Computed values

DFT-PBEsol predicts that a (010)-oriented surface of Ni2AgSn (Ama2) (9.6 Å thick film) has a density of states within about 0.2 eV of the Fermi energy of 0.786 states/eV per atom.
r2SCAN+SOC predicts that a (0001)-oriented surface of Ti3W4 (R-3m) (19.0 Å thick film) has a density of states within about 0.2 eV of the Fermi energy of 0.819 states/eV per atom.
DFT (LDA) predicts that beta-Co has a density of states within about 0.2 eV of the Fermi energy of 1.170 states/eV per atom, an average electron speed at the Fermi level of 3.670 10⁵ m/s, a spin polarization near the Fermi level of -70.08 % and a maximum site-projected spin moment of 1.620 Bohr magnetons. Experiment gives Co (cubic close-packed (fcc), nanocrystalline, Fm-3m) an ordered moment of 1.8 μB (film, 21.6 nm, for Co, 300 K, SQUID magnetometry).
HSEsol gives a (10-10)-oriented surface of YNi4GaAl2 (R-3m) (5.8 Å thick film) a density of states within about 0.2 eV of the Fermi energy of 0.365 states/eV per atom.